Simulation summary

Compound	Symmetry	System	Theory	Result	experiment
GaAl2Sb3	Cc	-	r²SCAN+rVV10	volumetric mass density 4.67 g cm⁻³; energy relative to competing phases 3 meV/atom; atomisation energy per atom 3.36 eV/atom	-
LuMoO4	P2/c	-	DFT-HSE06	theoretical band gap 1.64 eV	-
FeGeO3 clinopyroxene	C2/c	-	DFT-HSE06	formation energy from the elements -1.69 eV/atom	-
MgTiN2	R-3m	-	r²SCAN+rVV10	theoretical band gap 0.62 eV	-
InSb2Se3	C2/m	-	DFT-HSE06	theoretical band gap 0.00 eV	-
Ba2TiO4	P2_1/c	-	r²SCAN+rVV10	cell volume per atom 17.5 Å³/atom	volume 17.65 Å³/atom (diffraction)
TlAg7Ga8O16	P1	-	DD-r²SCANH with spin-orbit coupling	theoretical band gap 2.78 eV	-
Nb5S4	I4/m	(110) surface	DFT-r2SCAN	electron work function 3.48 eV	-
NaBi5O8	P-1	-	DFT-HSE06	net spin moment 0.00 μ_B/atom	-
Hf3Ge2 (110)	P4/mbm	-	DFT-PBEsol	surface energy 2.23 J m⁻²	-
Mn3MoSe6	R-3	-	DFT-r2SCAN	modulus of rigidity 30 GPa; E-modulus 77 GPa	-
Ca2Ni7	R-3m	-	DFT-r2SCAN	theoretical band gap 0.00 eV	-
fergusonite YNbO4 (010)	C2/c	-	r²SCAN+rVV10	χ (semilocal DFT) 3.60 eV; semilocal ionization energy 7.71 eV	-
Li2Sr2HfSe5 (10-1)	C2/m	-	DFT-r2SCAN	IP 4.77 eV	-
Ba2Sb2O7	Imma	-	DD-RSH-CAM with spin-orbit coupling	theoretical band gap 4.36 eV	-
Sb2Te2S	R-3m	start: HSE06	GW (G0W0@HSE06)	theoretical band gap 0.44 eV	-
Y3C2 (0001)	P-3m1	-	rev-vdW-DF2	electron work function 3.59 eV	-
WMo7 (10-10)	R-3m	-	DFT-r2SCAN	surface energy 3.21 J m⁻²	-
8-MnP4	-	platinum incorporated on the manganese sublattice	the study of a defect (r²SCAN, against HSE06's band edges)	ΔH_f of the defect at E_F = E_VBM + E_g/2 in its most favorable growth limit 2.56 eV; defect formation energy E_f (most stable site, E_F at mid-gap, growth conditions favoring the defect) 2.56 eV	-
anatase TiO2 (100)	-	-	r²SCAN+U+rVV10	surface energy 0.96 J m⁻²	TiO2 (anatase, I41/amd): mean surface energy 0.74 J/m² (anhydrous surface)
LiSnTe2	C2/c	neutral tin vacancy	DFT-r2SCAN	change in total cell magnetization due to one vacancy 0.00 Bohr magnetons	-
BaTh(PO4)2	C2/c	-	DFT-r2SCAN	net spin moment 0.00 μ_B/atom	-
cristobalite-like GeSe2	I-42d	nitrogen interstitial	the study of a defect (r²SCAN+rVV10, against HSE06's band edges)	ΔH_f of the defect at E_F = E_VBM + E_g/2 in its most favorable growth limit 3.18 eV; interstitial E_f at E_F = E_g/2 (elemental chemical potential) 2.15 eV	-
NiBi3 (100)	Pnma	spin-paired calculation	r²SCAN+rVV10	electron work function 3.74 eV	-
Si2ON2	Cmc2_1	spin-paired calculation	DFT-r2SCAN	cell volume per atom 11.8 Å³/atom	Si2ON2 (Cmc21): volume 11.82 Å³/atom (diffraction)
orthorhombic ZnSnN2 (010)	Pna2_1	-	DFT-r2SCAN	surface energy 1.63 J m⁻²	-
Tl2MoO4	C2	-	DFT-r2SCAN	modulus of rigidity 10 GPa; E-modulus 27 GPa	-
Sr3Ni2O6	I4/mmm	-	DFT-r2SCAN	net spin moment 0.00 μ_B/atom	-
Tb3NbO7	Cmcm	-	DFT-r2SCAN	formation energy from the elements -3.63 eV/atom	-
Rb2LiYF6	Fm-3m	-	DFT-r2SCAN	cell volume per atom 15.5 Å³/atom	-
Zn16Be16OTe31	Imm2	(111) surface	DFT-r2SCAN	surface energy 0.32 J m⁻²	-
Co3Pd2	I4/mmm	-	DFT-r2SCAN	formation energy from the elements 0.02 eV/atom	-